Calculated properties

Ta2WS6 (Cm), +2% biaxial strain in the (001) plane, other dimensions held
functional: DFT (LDA)
density of states N(E) averaged over approximately EF ± 0.2 eV: 0.552 states/eV per atom

MgZnO₂ (Ima2)
functional: PBE+D3(BJ)
E − E(Cmmm ordering): -2.320 meV/atom

ScTiH4 (R-3m)
functional: PET-MAD-S 1.6 (machine-learned potential)
c44: 57.97 GPa

body-centered cubic Ag
functional: DFT-PBE
cell volume per atom: 18 Å³ per atom
experiment: Ag (Fm-3m): volume = 17.05 Å³/atom (293 K, diffraction)

Sn₂PtS₃Se₃, ultrathin sheet
functional: DFT-PBE
calculated minimum vertical band gap: 1.231 eV

ScNbGa₄ (F222)
functional: DFT-PBEsol
ΔEf: -0.3 eV per atom

La5Sn3 (P63/mcm), on the lattice of La5Bi3
functional: DFT-PBE
⟨dNN⟩: 3.324 angstrom
average of the 11 shortest interatomic distances from the Sn site: 3.571 angstrom

Ba3ZrTi2O9 (P4mm), +2% biaxial strain in the (001) plane
functional: DFT-PBEsol
remark: doubtful
shortest O–neighbor distance in the first coordination shell: 1.915 angstrom

SiGe (Cm)
functional: DFT-PBEsol
bulk modulus B0: 82 GPa

Cr₄ZrMo₃N₈ (Cm), ε_[010] = -1.2%, uniaxial
functional: DFT-PBEsol
density of states N(E) averaged over approximately EF ± 0.4 eV: 0.545 states/eV per atom
strain energy: 1.989 meV/atom
tension-positive uniaxial stress: -5.632 GPa

Li₂PdH₄ (I4/mmm), +3% equibiaxial strain in (001), other strain components zero
functional: DFT-PBE
calculated minimum vertical band gap: 2.044 eV

SC16 AlAs
functional: DFT-PBEsol
bulk modulus B0: 72 GPa
experiment: AlAs (F-43m): bulk modulus = 77.2 GPa